r2SCAN gives Zn11BeTi24O60 in Imm2 a volume of 13.1 Å³ per atom.

HSE06 gives Mn16O31Se in Cm a volume of 9.4 Å³ per atom.

r2SCAN predicts that Th5GeSe4 in Immm has a volume of 26.7 Å³ per atom.

r2SCAN+rVV10 predicts that Zr4SiC2 in Cmcm has a volume of 16.1 Å³ per atom.

r2SCAN+rVV10 predicts that chalcopyrite BeGeP2 has a volume of 17.4 Å³ per atom.

r2SCAN predicts that Mn6ZnGaN2 in Fm-3m has a volume of 12.2 Å³ per atom.

r2SCAN+U gives Ca3WO6 in P21/c a volume of 12.8 Å³ per atom. In the lab, it shows a volume of 12.91 Å³/atom (diffraction).

r2SCAN predicts that HfPdAu2 in Pmmn has a volume of 17.2 Å³ per atom.